Calculated properties

Calculations on Au5Cu [C2/m, no. 12] with r²SCAN yield a density of states within about 0.2 eV of the Fermi level of 0.270 states/eV per atom.

With rVV10, we obtain for C34H42N6NiS4 [P-1] (at 2 GPa) (remark: doubtful: the cell isn't fully relaxed) a volume of 8.8 Å³ per atom. Experimentally, C34H42N6NiS4 (P-1) at ambient pressure has a volume of 10.96 Å³/atom (296 K, diffraction).